Computed values

According to DFT (PBE), the MgZn5O6(10-10) surface [P31m, No. 157] (slab thickness = 14.8 Å) has a surface formation energy of 0.90 J/m^2.

At the SevenNet-0 (machine-learned potential) level, WMoSi4 [C2/m, No. 12] shows a volume of 13.7 Å^3/atom.

At the MACE-MPA-0 (machine-learned potential) level, Sn2SiGeS4Se4 [C2, No. 5] shows a Hill shear modulus of 10.44 GPa, a Young's modulus E in the Hill approximation of 25.81 GPa, a highest Gamma-point phonon wavenumber of the calculated cell of 471.3 cm^-1, a ΔH_mix relative to SnGeS2Se2 (C2) and SnSiS2Se2 (C2) of 0.271 meV atom⁻¹, a Hill-averaged Poisson ratio of 0.236 and a polycrystalline P-wave velocity of 2.828 km/s.

At the DFT (r2SCAN) level, a neutral Li interstitial in β-Si3N4 [P63/m] (42-atom cell) shows a max. displacement of host atoms of 0.060 angstrom.

In experiments on In0.5Ga0.5N (alloy, wurtzite, P63mc), the band gap is 1.75 eV (film, 295 K, optical absorption). At the HSE06+D3(BJ) level, InGaN2 [P3m1, No. 156] shows a calculated largest energy gap near the Fermi level of 1.353 eV and a calculated HOMO-LUMO energy gap ΔE_HL of 1.353 eV.

At the rev-vdW-DF2 level, NbWTe4 [P-6m2, No. 187] (remark: doubtful) shows a lattice parameter c of 13.90 angstrom.

At the DFT (PBE) level, the TaMoN2(10-10) surface [P-3m1, No. 164] (slab thickness = 5.0 Å) (remark: doubtful) shows a density of states N(E) averaged over approximately E_F ± 0.2 eV of 0.349 states/eV per atom.

At the rev-vdW-DF2 level, Ga_Al in Ni12Al2BiSb [Fmm2, No. 42] (substituted fraction x = 1/4) (remark: doubtful: it includes the strain energy of another functional's geometry) shows a substitutional energy of 0.56 eV.

At the DFT (PBEsol) level, the CoCu(001) surface [P2/m, No. 10] (slab thickness = 12.1 Å) shows a surface formation energy of 2.05 J/m^2.

According to DFT (PBEsol), neutral V_In in In2Ga5P7 [Imm2, No. 44] (supercell size: 28 atoms) (remark: doubtful) has a total spin magnetic moment of the cell of 0.186 μB and a highest spin magnetic moment among all atomic sites of 0.070 μB.

According to vdW-DF-cx, a neutral Se vacancy (site 2 of 3) in Ga4TeSe3 [P3m1] (32-atom cell, from the pure elements) (remark: doubtful: it includes the strain energy of another functional's geometry) has a formation energy of 2.98 eV.

According to DFT (PBE), the rock salt SnSb(110) surface (slab thickness = 4.3 Å) has a density of states N(E) averaged over approximately E_F ± 0.2 eV of 0.788 states/eV per atom.

According to r²SCAN+rVV10, TaNbRu2 [P4/mmm, No. 123] has a density of states N(E) averaged over approximately E_F ± 0.2 eV of 0.802 states/eV per atom and a Fermi-surface average of v_F of 4.212 10⁵ m/s.

At the r²SCAN0 level, ZnHg8S3Te6 [P31m, No. 157] shows a calculated band gap of 0.74 eV.

According to PBE+D3(BJ), a sheet of BiSbSeTe2 [P2_1/m, No. 11] (1 ML) has a calculated band gap of 0.88 eV.

According to PW91, the NiCu2(001) surface [I4/mmm, No. 139] (slab thickness = 15.8 Å) has a surface formation energy of 1.84 J/m^2.

At the PBE+D3(BJ) level, neutral O_i in Bi2SO5 [Aem2, No. 39] (32-atom simulation cell, with respect to the elemental phases) shows a formation energy of 0.91 eV.

At the PBE+D3 level, the InGaAlSb3(010) surface [Cm, No. 8] (slab thickness = 19.9 Å) shows a calculated band gap of 0.62 eV.

At the hybrid DFT (HSE06) level, a (110) film of K2SiF6 (about 12 Å thick, with Br for the outermost F) shows a calculated minimum direct energy gap of 2.773 eV.

In experiments on LaRhGe3 (I4mm), a = 4.423 Å (single crystal, 300 K, single-crystal X-ray diffraction). According to DFT (r2SCAN), LaRhGe3 [I4mm] has a length of lattice vector a of 4.436 angstrom and a lattice parameter c of 10.08 angstrom.

According to vdW-DF-cx, AlCl3 [Pm-3m, No. 221] has a calculated band gap of 0.54 eV.

At the DFT-LDA level, Nb6PbSi [Pm-3] shows a heat of formation of -0.15 eV atom⁻¹.

At the HSE06@PBE level, the GaAlN2(11-20) surface [R3m, No. 160] (slab thickness = 7.9 Å) shows a calculated minimum direct energy gap of 3.055 eV.

According to SCAN, TiNbVTaO8 [Pm, No. 6] (remark: doubtful: it includes the strain energy of another functional's geometry) has a heat of formation of -3.05 eV atom⁻¹.

When undoped PbS0.5Se0.5 (alloy, Fm-3m) is measured, the band gap is 0.33 eV (300 K). At the hybrid DFT (HSE06) level, neutral S_i in Pb2SSe [R-3m, No. 166] (supercell size: 28 atoms) shows a calculated largest energy gap near the Fermi level of 0.811 eV and a calculated HOMO-LUMO energy gap ΔE_HL of 0.811 eV.

According to PET-OMAD-S (machine-learned potential), YScInN3 [I4mm] has an elastic stiffness coefficient c44 of 110.3 GPa, a Hill-averaged Poisson ratio of 0.243, a polycrystalline P-wave velocity of 6.993 km/s, a transverse sound velocity v_t of the polycrystalline aggregate of 4.072 km/s and a θ_D from elastic constants of 575.9 K.

In the lab, RbF (Fm-3m) shows a band gap of 10.3 eV. According to PBEsol+D3(BJ), rock salt RbF has a calculated band gap of 5.80 eV.

According to DFT (PBE), Cd2Be2S3Te [P3m1, No. 156] has a volume of 22.0 Å^3/atom.

In experiments on Si0.5Ge0.5 (alloy, amorphous), the optical gap is 1.43 eV (film, hydrogenated a-Si,Ge:H, about 50 at.% Ge, magnetron sputtered, Tauc plot). According to hybrid DFT (HSE06), zinc blende SiGe (remark: doubtful: the step to a band edge, which was taken from another method's bands, may not hold here) has a calculated largest energy gap near the Fermi level of 1.313 eV and a calculated HOMO-LUMO energy gap ΔE_HL of 1.313 eV.

According to DFT (PBE), Te substituting for Cl in a sheet of ScCl3 (1 in 24) (remark: doubtful) has an electron affinity χ of 5.81 eV.

According to DFT (PBEsol), neutral V_Si (next to 3 Ge and 1 Si) in SnGe2Si2 [Cm, No. 8] (supercell size: 30 atoms) has a mean radial shift ⟨Δr⟩ of the defect's first neighbours (negative if inward) of -0.554 angstrom and a max. displacement of host atoms of 1.938 angstrom.

According to DFT (PBE), beta-GaAlO3 [C2/m, No. 12] has a volume of 10.2 Å^3/atom.